Calculated properties

- InGa₄P₄Sb (Imm2, no. 44), +1% biaxial strain in the (001) plane: DFT-HSE06 (remark: doubtful: the cell may not be fully relaxed) calculated direct gap E_g,dir 0.941 eV
- HgZn₅S₅Se (P3m1, no. 156), -1.6% uniaxial strain along [0001]: DFT-HSE06 calculated band-gap energy 2.15 eV
- Ga₂SiSe (I-42d, no. 122): DFT-HSE06 a-axis length 5.683 angstrom, c-axis length 11.49 angstrom, ρ 4.411 g/cm3, mean NN distance 2.430 angstrom, largest Ga–ligand distance in the first coordination shell 2.558 angstrom
- TiNbSe₂Te₂ (P3m1, no. 156), on the lattice of HfNbSe2Te2: DFT-HSE06 calculated band-gap energy 0.00 eV
- Au5Sn (R32), +1.5% biaxial strain in the (0001) plane: optB88-vdW (remark: doubtful: the k-mesh, or the interpolation on it, may be too coarse) density of states N(E) averaged over approximately E_F ± 0.2 eV 0.314 states/eV per atom
- CaYSe₂ (R-3m, no. 166): DFT-PBEsol second-order elastic constant C13 49.27 GPa, second-order elastic constant C33 104.3 GPa, second-order elastic constant C44 58.55 GPa, Hill-averaged Poisson ratio 0.246, longitudinal sound velocity v_l (polycrystalline) 4.973 km s⁻¹, v_t (polycrystal) 2.888 km s⁻¹
- Nb6AlGa (Pm-3): AM05 formation energy -0.20 eV atom⁻¹
- LaOs₂Ga₂C (P4/mmm, no. 123): DFT-r2SCAN formation energy -0.35 eV atom⁻¹
- Cd₂GeS₄ (I-42m, no. 121): MACE-MPA-0 (machine-learned potential) (remark: without LO-TO splitting) top zone-centre optical mode 363 cm^-1
- C₁₀H₆Se₂ (P-1, no. 2), at 1.5 GPa: rVV10 volume per atom 10.7 A^3/atom; vs lab value: C10H6Se2 (P-1) at ambient pressure: volume 12.25 Å³/atom (298 K, diffraction)
- RbLiIrCl₆ (P-31m, no. 162): PET-OMat-S (machine-learned potential) highest zone-center phonon frequency of the computed cell 320.5 cm^-1, energy relative to the P312 ordering 179.2 meV atom⁻¹
- V₂ZrTiSi₄ (Pm, no. 6): DFT-r2SCAN density of states N(E) averaged over approximately E_F ± 0.2 eV 0.596 states/eV per atom
- MoPt₃ (Pm-3m, no. 221): DFT-PBEsol density of states N(E) averaged over approximately E_F ± 0.2 eV 1.129 states/eV per atom, mean Fermi speed 3.011 10⁵ m/s, electron spin polarization in an energy window around E_F 14.73 %, Voigt–Reuss–Hill shear modulus 111.3 GPa, isotropic Young's modulus in the Voigt–Reuss–Hill (VRH) scheme 294.6 GPa, second-order elastic constant C11 387.1 GPa
- Sc₂Rh₄SnGe (P4/nmm, no. 129): DFT-PBEsol formation energy -0.91 eV atom⁻¹
- CoAu₇Si₂ (I4/mmm, no. 139): DFT-PBEsol (remark: doubtful) formation energy 0.08 eV atom⁻¹
- In₃Al₂PSb₄ (C2, no. 5): evGW@r²SCAN calculated band-gap energy 1.30 eV